Crystal, Symmetry, Case, Functional, Remark, Result, measured
2H-MoTe2, -, +2.25% shear strain between [1-100] and [0001], hybrid DFT (HSE06), -, calculated direct band gap 1.395 eV, "MoTe2 (P63/mmc): smallest direct gap = 1.06 eV (roughly, as the A exciton's energy, at an unstated temperature, by spectroscopic ellipsometry, on exfoliated multilayer flakes)"
SmZn5, P6/mmm, -, PBEsol+SOC, -, calculated VBM–CBM gap 0.00 eV, -
Hg2MgSSe2, P-3m1, -, PET-MAD-S 1.6 (machine-learned potential), without LO-TO splitting, highest phonon wavenumber at q = 0 (without LO–TO splitting) 248 cm⁻¹, -
MoPd3, R-3m, -, hybrid DFT (HSE06), -, calculated VBM–CBM gap 0.00 eV, -
Gd2Ni2In, No. 127, -, DFT (PBEsol), -, formation energy -0.51 eV atom⁻¹, -
Fe5GaSn2, No. 123, -, DFT (r2SCAN), doubtful, average volume per atom 14.4 Å³ per atom, -
Sr2Ag2MgO2Se2, No. 139, -, PET-OMat-S (machine-learned potential), -, K_0 66 GPa, -
In4Pd6SnPb, No. 12, -0.5% biaxial strain in the (100) plane, DFT (r2SCAN), -, DOS within ~0.4 eV of E_F 0.297 states/eV per atom; strain-induced change in total energy 0.425 meV per atom; mean in-plane stress σ_∥ (positive = tensile) -0.726 GPa, -